{"compound": "LaPd2Au", "space_group": "R-3m, no. 166", "method": "SCAN", "remark": "doubtful: it includes the strain energy of another functional's geometry", "formation energy per atom [eV per atom]": -0.77}
{"compound": "MgAl4As4Se", "space_group": "R3m, no. 160", "method": "TASK", "calculated direct band gap [eV]": 3.116}
{"compound": "MnP-type nickel monosilicide", "space_group": "Pnma, no. 62", "system": "+1% equibiaxial strain in (100)", "measured": "unstrained NiSi (Pnma): volume 12.10 Å³/atom (diffraction)", "method": "MS-PBEl", "V/N [Å³ per atom]": 12.0}
{"compound": "SrO", "space_group": "P63/mmc", "system": "started as wurtzite", "measured": "SrO (Fm-3m): volume 17.01 Å³/atom (diffraction)", "method": "DFT-LDA", "V/N [Å³ per atom]": 19.4}